Simulation summary

Formula & Symmetry & Case & Method & Remark & Result & measured \\
\hline
cubic W & Fm$\bar{3}$m & - & DFT-PBEsol & - & volume 16.0 Å³/atom & W (Im-3m): volume = 15.85 Å³/atom (diffraction) \\
monoclinic InGaAlN$_{3}$ & Cc & biaxially strained by +2.4% in the (100) plane, cell otherwise fixed & HSE06@PBE & - & theoretical band gap 2.49 eV & - \\
orthorhombic HfTiSi$_{4}$ & Amm2 & - & PET-MAD-S 1.6 (machine-learned potential) & - & volume 15.1 Å³/atom & - \\
Ni7AuIn4 & P-6m2 & at 12 GPa & DFT-PBE & - & theoretical band gap 0.00 eV & - \\
rhombohedral Li$_{2}$BiNbO$_{6}$ & R$\bar{3}$ & biaxially strained by +1% in the (0001) plane, cell otherwise fixed & DFT-PBE & doubtful & hole mass (harmonic mean over directions) 2.280 m_e & - \\
SnAs2Te4 & I-4m2 & on the lattice of SnSb2Te4 & DFT (LDA) & - & density of states within about 0.2 eV of the Fermi level 0.764 states/eV per atom & - \\
cubic Cu$_{2}$AgSn & Fm$\bar{3}$m & - & DFT (r2SCAN) & - & density of states within about 0.2 eV of the Fermi level 0.206 states/eV per atom; mean Fermi velocity 13.02 10⁵ m/s & - \\
HfNbO8VZr & I-4 & - & AM05 & - & theoretical band gap 0.00 eV & - \\
hexagonal Ga$_{5}$C$_{3}$N & P6$_{3}$mc & at the lattice parameters of Al$_{5}$C$_{3}$N & DFT-PBEsol & - & mean electron mass 0.28 m_e & - \\
Sb2Sr2CaCu2O8 & I4/mmm & - & PBE+D3(BJ) & - & theoretical band gap 0.00 eV & - \\
HfZrSe$_{6}$ & - & 2D sheet & DFT-PBEsol & doubtful & electron affinity 5.02 eV & - \\
β-quartz SiO$_{2}$ & - & - & r2SCAN+rVV10 & - & theoretical smallest direct gap 6.387 eV & SiO2 (P42/mnm): optical gap = 8.75 eV (single crystal, 290 K, optical absorption threshold) \\